ScInN2 (space group R-3m, #166), -1% isotropic strain within the (10-10) plane by PBE (remark: without LO-TO splitting) → highest zone-center phonon frequency 574 cm-1
Hf2ZrTaO8 (space group Pmm2, #25) by SevenNet-0 (machine-learned potential) (remark: without LO-TO splitting) → highest zone-center phonon frequency 593 cm-1
R8 silicon (space group R-3, #148), +1% isotropic strain within the (0001) plane by SCC-DFTB (tight binding) (remark: without LO-TO splitting) → highest zone-center phonon frequency 476 cm-1; vs experiment: unstrained Si (Fd-3m): highest zone-centre phonon = 520.9 cm⁻¹ (Raman)
NaTlCl3 (space group Fm-3m, #225) by LDA (remark: without LO-TO splitting) → highest zone-center phonon frequency 254 cm-1
MgS (space group P63mc) by CHGNet 0.3.0 (machine-learned potential) (remark: without LO-TO splitting) → highest zone-center phonon frequency 277 cm-1; vs experiment: MgS (Fm-3m): highest zone-centre phonon = 240 cm⁻¹ (infrared spectroscopy)
HgSn2 (space group Fm-3m, #225) by PBE (remark: without LO-TO splitting) → highest zone-center phonon frequency 85 cm-1
Pt2CuAl (space group I-4m2) by PET-MAD-S 1.6 (machine-learned potential) (remark: without LO-TO splitting) → highest zone-center phonon frequency 239 cm-1
LuAgS2 (space group I41/amd, #141), -1.6% isotropic strain within the (100) plane by PBEsol (remark: without LO-TO splitting) → highest zone-center phonon frequency 321 cm-1